## half-Heusler NiMnSb in F-43m
WC results
volume per atom: 16.5 Å³/atom
experimental value: volume 17.16 Å³/atom (diffraction)

## WC-type NbN
PET-OMAD-S (machine-learned potential) results
volume per atom: 10.7 Å³/atom
experimental value: volume 10.44 Å³/atom (diffraction)

## Bi in Pmma
DFT (PBEsol) results
volume per atom: 33.2 Å³/atom
experimental value: Bi (R-3m): volume 35.38 Å³/atom (diffraction)

## CsGeI2Br in Pmmm, -1% biaxial strain in the (001) plane
DFT (r2SCAN) results
volume per atom: 38.9 Å³/atom

## BaFe2As2O8 in R-3
PBE+U results
volume per atom: 14.0 Å³/atom

## AgNiCu2 in P4mm
DFT (PBEsol) results
volume per atom: 12.4 Å³/atom

## GaAlP2 in Ima2
GFN1-xTB (tight binding) results
volume per atom: 21.9 Å³/atom

## VN in Fm-3m, at p = 9 GPa
GFN1-xTB (tight binding) results
volume per atom: 7.9 Å³/atom
experimental value: VN (Fm-3m) at ambient pressure: volume 8.82 Å³/atom (293 K, diffraction)